BaCu2Te2 (Pnma): calculated and measured properties

### Lattice thermal conductivity at 300 K
| source | value | notes |
|---|---|---|
| Boltzmann equation in r²SCAN+rVV10 | 0.5 W/(m K) | calculated |
| r²SCAN+rVV10 | 0.49 W/(m K) | calculated |
| Boltzmann equation in PET-MAD, on a structure that the potential relaxed and DFT didn't, by the Boltzmann equation in a learned potential | 0.65 W/(m K) | calculated |
| experiment | 2.3 W/(m K) | thermal conductivity, 300 K, as-prepared, degenerate semiconductor, probably Cu-deficient |
| experiment | 0.9 W/(m K) | thermal conductivity, α-BaCu2S2 type, 298 K, without added Cu |
| experiment | 0.61 W/(m K) | thermal conductivity, polycrystal, 324 K, less the electrons' part |